Compound & Space group & Case & Functional & Remark & Result & expt. \\
\hline
CsMn$_2$Ta$_3$O$_{10}$ & P4/mmm & - & DFT (r2SCAN) & - & theoretical band gap on the k-point mesh, which may exceed the true gap (0 if below 0.1 eV) 2.09 eV & - \\
CoGe3 & P42/mnm & - & DFT-PBE & - & D$_{calc}$ 6.617 g cm⁻³; avg. NN distance r$_{NN}$ 2.325 Å; lattice parameter a 6.604 Å; cell parameter along the c axis 6.371 Å; mean first-shell distance at the Ge site 2.695 Å & - \\
L12 Ni$_3$Pt & - & biaxial ε$_∥$ = +2.25%, (001) plane & DFT-PBE & - & mean atomic volume 12.4 Å^3/atom & - \\
CoPd & R$\bar{3}$m & under uniaxial strain of +2.25% in the [0001] direction & revTPSS & - & N(E) within ~0.2 eV of E$_F$ 1.139 states/eV per atom; Fermi-surface average of v$_F$ 3.561 10⁵ m/s; spin polarisation of the electronic states near the Fermi level -72.82 %; max. atomic spin moment m$_s$ 1.971 μ_B & unstrained Co0.5Pd0.5 (alloy, Fm-3m): ordered moment = 1.97 μB (for Co, magnetic diffuse neutron scattering) \\
tetragonal LiInO$_2$ & - & +3.6% biaxial (001) strain at constant perpendicular cell length & DFT-PBEsol & - & avg. NN distance r$_{NN}$ 2.181 Å; shortest Li–neighbor distance in the first coordination shell 2.253 Å; maximum distance from Li to its first-shell neighbors 2.478 Å & - \\
InAlO3 & P63/mmc & +2% biaxial strain in the (10-10) plane & GW (G0W0@PBE) & - & theoretical bandgap energy 3.59 eV & - \\
rock-salt NiO & - & - & r²SCAN+rVV10 & not the ground state & max. atomic spin moment m$_s$ 1.677 μ_B & ordered moment = 1.81 μB (for Ni, neutron diffraction) \\
Fe$_3$PtNi & P4mm & under uniaxial strain of +0.8% in the [001] direction & PET-OMat-S (machine-learned potential) & - & mean atomic volume 12.5 Å^3/atom & - \\
alpha-Ge & - & - & AM05 & - & mean atomic volume 22.9 Å^3/atom & volume = 22.64 Å³/atom (298 K, diffraction) \\
fluorite CdF$_2$ & Fm$\bar{3}$m & - & DFT (r2SCAN) & - & lowest zone-center optical phonon frequency (negative if imaginary) 234.8 cm⁻¹ & - \\
α-GeTe & R3m & +0.8% biaxial strain in the (11-20) plane & DFT (r2SCAN) & - & mean atomic volume 28.0 Å^3/atom & unstrained GeTe (Fm-3m): volume = 27.16 Å³/atom (diffraction) \\
Na2YMnF7 & Imma & - & DFT (r2SCAN) & - & magnetization M 0.00 μ_B/atom & - \\
CaZrO$_2$I$_2$ & P4mm & 2 GPa & DFT (LDA) & - & mean atomic volume 20.2 Å^3/atom & - \\
TaNbN2 & C2/m & - & DFT (r2SCAN) & - & mean atomic volume 10.8 Å^3/atom & - \\
Al3B5N8 & P3m1 & at 3 GPa & DFT (r2SCAN) & - & N(E) within ~0.4 eV of E$_F$ 0.161 states/eV per atom & - \\
Hf$_3$Cr$_3$C$_4$ & P3m1 & - & DFT-PBEsol & - & magnetization M 0.19 μ_B/atom & - \\
GaScO$_3$ & R$\bar{3}$ & - & DFT-PBE & - & D$_{calc}$ 4.902 g cm⁻³; avg. NN distance r$_{NN}$ 1.991 Å; lattice parameter a 5.220 Å; cell parameter along the c axis 14.01 Å; ⟨d$_{NN}$⟩ (Sc site, 6-fold coordination) 2.140 Å & - \\
NaBaZrBiO$_6$ & F$\bar{4}$3m & biaxial ε$_∥$ = +2.4%, (001) plane & DFT-PBE & doubtful & theoretical bandgap energy 0.91 eV & - \\
Mg2PbPBr3 & P4/mmm & - & DFT-PBEsol & - & mean atomic volume 26.2 Å^3/atom & - \\
GaAlN$_2$ & P3m1 & biaxial ε$_∥$ = +0.8%, (0001) plane & GLLB-SC & - & directionally averaged hole effective mass (harmonic mean) 0.839 m0 & - \\
cryolite-type Na$_3$LuF$_6$ & - & - & PET-MAD-S 1.6 (machine-learned potential) & - & mean atomic volume 13.5 Å^3/atom & - \\
cubic perovskite SrRuO$_3$ & - & 10 GPa & DFT (r2SCAN) & - & magnetization M 0.41 μ_B/atom & SrRuO3 (GdFeO3-type orthorhombic perovskite, Pnma) at ambient pressure: saturation moment per atom = 0.32 μB (approximate) \\
SnSb & P4/mmm & - & DFT-PBE & without LO-TO splitting & maximum zone-center phonon frequency (no LO-TO splitting) 104 cm⁻¹ & - \\
orthorhombic BaI2 & Pnma & - & MACE-MPA-0 (machine-learned potential) & - & lowest zone-center optical phonon frequency (negative if imaginary) 18.85 cm⁻¹ & - \\